DFT results

Compound & Symmetry & Case & experimental value & Theory & Remark & Result \\
\hline
ordered W$_{0.375}$Mo$_{0.625}$N & Cm & - & - & PET-OMAD-S (machine-learned potential) & - & enthalpy of formation -0.55 eV per atom \\
ZrWGa$_6$ & C2/m & - & - & PBE & - & cell volume per atom 16.4 A^3/atom \\
scandia & P6/mmm & in the Y$_2$O$_3$ lattice & unstrained Sc2O3 (Ia-3): highest zone-centre phonon 669 cm⁻¹ (powder, Raman) & PBEsol & without LO-TO splitting & maximum zone-center phonon frequency (no LO-TO splitting) 522 cm-1 \\
AgBiNb2O6 & Pmm2 & on the lattice of AuBiNb2O6 & - & PBEsol & - & average nearest-neighbor distance 2.047 Å; average distance from the Ag site to its 16 nearest neighbors 2.990 Å \\
Ir3Al & P-3m1 & - & - & r2SCAN & - & density of states N(E) averaged over approximately E$_F$ ± 0.4 eV 0.677 states/eV per atom \\
lithium metaarsenate & R$\bar{3}$c & +0.5% (0001) biaxial strain & unstrained LiAsO3 (C2/c): density 3.66 g/cm³ (single crystal, pycnometry) & PBEsol & - & cell parameter a 5.141 Å; length of lattice vector c 14.55 Å; crystallographic density D$_x$ 3.886 g/cc; average nearest-neighbor distance 1.757 Å; minimum distance from Li to its nearest neighbors 2.119 Å; d$_{max}$ from Li to its first coordination shell 2.119 Å \\
SiWO5 & I4mm & at 6 GPa & - & PBE & doubtful & average electron effective mass 1.08 m_e \\
alpha-silicon nitride & P31c & - & formation enthalpy -828.7 kJ/mol, or -1.227 eV/atom (powder, 298.15 K, fluorine combustion calorimetry) & PBE+D2 & doubtful: it includes the strain energy of another functional's geometry & enthalpy of formation -1.19 eV per atom \\
ordered LiCl$_{0.75}$Br$_{0.25}$ & C2/m & (010)-plane biaxial strain: +2.4%, cell clamped out of plane & - & PET-OMat-S+D3(BJ) (machine-learned potential) & - & E$_{strain}$ 4.884 meV/atom; average of the two in-plane principal stresses (tension taken as positive) 1.840 GPa \\
ordered Cd$_{0.5}$Zn$_{0.5}$S & R3m & - & - & PBE & - & theoretical smallest direct gap 1.267 eV \\
YLuO$_3$ & Pm$\bar{3}$m & - & - & PBE & - & enthalpy of formation -2.91 eV per atom \\
VWN$_2$ & Amm2 & uniaxial strain ∥ [001]: +1.5% & - & PBE & - & density of states N(E) averaged over approximately E$_F$ ± 0.2 eV 0.497 states/eV per atom \\
Hf3SnSe8 & P-3m1 & - & - & PBE+D3(BJ) & - & cell parameter a 7.536 Å; length of lattice vector c 6.061 Å; crystallographic density D$_x$ 7.164 g/cc; average nearest-neighbor distance 2.680 Å; minimum distance from Se to its nearest neighbors 2.672 Å; d$_{max}$ from Se to its first coordination shell 2.733 Å \\
Si3C2Ge & I-4m2 & - & - & revTPSS & doubtful: it includes the strain energy of another functional's geometry & enthalpy of formation 0.08 eV per atom \\
CoCu & P6$_3$/mmc & +1.6% axial strain along [1$\bar{1}$00] at fixed cross-section & - & MACE-MPA-0 (machine-learned potential) & - & E$_{strain}$ 2.583 meV/atom; axial stress under uniaxial loading (tensile positive) 4.445 GPa \\
Pb$_2$BiTaO$_6$ & Amm2 & - & - & PBEsol & - & cell volume per atom 16.6 A^3/atom \\
Tl$_4$O$_3$ & - & two-dimensional structure, -1% equibiaxial in-plane strain & - & LDA & - & theoretical smallest direct gap 1.247 eV \\
Al$_3$P$_2$As & C222 & - & - & PET-OMat-S (machine-learned potential) & - & cell volume per atom 21.7 A^3/atom \\
Pt$_3$Ag$_5$ & Pm & - & - & WC & - & density of states N(E) averaged over approximately E$_F$ ± 0.2 eV 0.488 states/eV per atom \\
ordered Sn$_{0.5}$Ge$_{0.5}$Bi$_2$Se$_4$ & C2/m & - & - & rVV10 & - & cell volume per atom 28.9 A^3/atom \\
LuVHg & Fmm2 & - & - & PBE & - & net magnetization 0.00 Bohr magnetons per atom \\
KLaTi$_2$O$_6$ & P4/mmm & -1.6% (001) biaxial strain & - & PBE & doubtful & average electron effective mass 0.62 m_e \\
SnMgO$_2$ & P4mm & at 4 GPa & - & PBE+D3(BJ) & - & cell parameter a 3.828 Å; length of lattice vector c 4.107 Å; crystallographic density D$_x$ 4.830 g/cc; average nearest-neighbor distance 2.043 Å \\
LaSc2S4Cl & P4/mmm & - & - & PET-MAD-S 1.6 (machine-learned potential) & - & cell volume per atom 28.9 A^3/atom \\